DFT results

Within HSE06, Lu8Si5C [I-4] (on the lattice of Sc8Si5C) is found to have a calculated band gap of 0.0 eV.

Within MS0, rhombohedral CoIrSi4 [R-3m] is found to have a volume of 14 Å3/atom.

Within rVV10, NaTaOCl4 [C2] (-1.6% biaxial strain in the (100) plane) is found to have an energy relative to the unstrained structure of 5.322 meV/atom and a mean in-plane stress (negative in compression) of -2.587 GPa.

Within N12, tetragonal CaGa3Al4 [P4/mmm] is found to have a volume of 19 Å3/atom.

monoclinic ordered Mg0.2Cd0.8Se0.6S0.4 [C2] was studied in WC, where its calculated band gap equals 1.0 eV.

Within PBEsol, orthorhombic ordered Ba0.5Sr0.5HN [Amm2] (remark: doubtful) is found to have a direction-averaged optical dielectric constant of 4.700 and a mean long-wavelength refractive index of 2.168.

In2AlGaP2Sb2 [Cm] was studied in optB86b-vdW (remark: doubtful: it includes the strain energy of another functional's geometry), where its E_form equals -0.2 eV per atom.

rhombohedral MgMnC2O6 [R-3] (-1.5% biaxial strain in (10-10), no Poisson relaxation) was studied in M08-SO, where its calculated band gap equals 9.1 eV.

Within vdW-DF-cx, rhombohedral ZnCN2 [R-3m] is found to have a lowest Γ-point phonon frequency excluding acoustic modes (imaginary reported as negative) of 199.9 1/cm.

Within PBEsol, Na3TaO4 [C2/m] (remark: doubtful) is found to have a hole effective mass (harmonic mean over directions) of 1.522 mₑ.

Within AM05, rhombohedral In2Au3As5 [R3m] (remark: doubtful: it includes the strain energy of another functional's geometry) is found to have an E_form of 0.1 eV per atom.

Within PBEsol, rhombohedral BaSrAsI [R3m] (in the BaSrSbI lattice) is found to have a lowest Γ-point phonon frequency excluding acoustic modes (imaginary reported as negative) of 43.18 1/cm.

tetragonal LaPdSi [I4_1md] (+2.25% strain applied along the [110] axis) was studied in PET-OMat-S (machine-learned potential) (remark: without LO-TO splitting), where its highest optical phonon frequency at Γ equals 292 1/cm.

Within LDA, monoclinic Mg4TaVAs6 [Cm] (remark: doubtful: the gap is so narrow that the bands may be inverted) is found to have a conduction-band effective mass of 0.78 mₑ.

Within OFR2, hexagonal HfZrCTe [P6_3mc] is found to have a calculated band gap of 0.0 eV.

Within HSE06, hexagonal KRbS [P6_3/mmc] is found to have a volume of 32 Å3/atom.

Pt2Se3Te [P3m1] was studied in r²SCAN+rVV10, where its density of states within about 0.2 eV of the Fermi energy equals 0.257 states/eV per atom.

Within r²SCAN, monoclinic Rb2SnMg2Te4 [C2/m] is found to have a hole effective mass (harmonic mean over directions) of 0.668 mₑ.

Within LDA, Au3Si [Pmmm] is found to have a density of states within about 0.2 eV of the Fermi energy of 0.293 states/eV per atom, a Fermi velocity averaged over the Fermi surface of 9.613 10⁵ m/s, a Drude ħω_p (rms average over x, y and z) of 7.166 eV and an orientationally averaged ρλ figure of merit of 10.30 10⁻¹⁶ Ω m².

Within r²SCAN+rVV10, trigonal Pb2CdI6 [P-31m] (remark: doubtful: it includes the strain energy of another functional's geometry) is found to have an E_form of -1.0 eV per atom.

Within r²SCAN+SOC, monoclinic Ta2AlC [Cm] is found to have a density of states within about 0.4 eV of the Fermi energy of 0.289 states/eV per atom.

trigonal In5GaN6 [P31m] was studied in PBEsol (remark: doubtful: two programs disagree under PBEsol), where its E_form equals -0.1 eV per atom.

tetragonal ordered BaGe0.5Si0.5N2 [I-4] was studied in PET-OMAD-S+D3(BJ) (machine-learned potential) (remark: without LO-TO splitting), where its highest optical phonon frequency at Γ equals 877 1/cm.

Within PBEsol, rhombohedral HgIn4P4Se [R3m] is found to have an E_form of -0.2 eV per atom.

trigonal NaGeO6I [P312] ((0001) in-plane biaxial strain of -1%) was studied in PET-OMat-S (machine-learned potential), where its energy relative to the unstrained structure equals 2.458 meV/atom and its mean in-plane stress (negative in compression) equals -3.022 GPa.

Within SCAN, YCo4Ga [F-43m] is found to have a net magnetization of 1.0 μ_B/atom. In the lab, YCo4Ga (alloy, P6/mmm) shows a saturation moment per atom of 0.7167 μB (4 K, magnetisation to 9 T).

Within PBEsol, rhombohedral ordered In0.5Al0.5As0.75Sb0.25 [R3m] (+2% strain applied along the [1-100] axis) is found to have an energy relative to the unstrained structure of 2.125 meV/atom and a uniaxial stress (tension positive) of 1.362 GPa.

orthorhombic GaAl3As3Bi [Pmm2] was studied in PBEsol (remark: doubtful), where its hole effective mass (harmonic mean over directions) equals 0.102 mₑ.

Within SevenNet-0+D3(BJ) (machine-learned potential), trigonal BaRhAsO6 [P312] is found to have a volume of 15 Å3/atom.

trigonal YZr2N3 [P-3m1] was studied in HISS, where its bulk modulus K equals 248 GPa.

Within r²SCAN, tetragonal ScTe [P4/nmm] is found to have a crystal density of 5.583 g/cm³, a mean nearest-neighbour distance of 2.918 Å, a lattice parameter a of 4.017 Å, a lattice parameter c of 6.363 Å and a d_min(Sc–any atom) of 2.918 Å. When ScTe (hexagonal, P63/mmc) is measured, the density is 5.65 g/cm³ (298 K).

Within PBEsol, NaGaIn2Br6 [R-3] is found to have a lowest Γ-point phonon frequency excluding acoustic modes (imaginary reported as negative) of 42.43 1/cm, a direction-averaged optical dielectric constant of 4.774 and a mean long-wavelength refractive index of 2.185.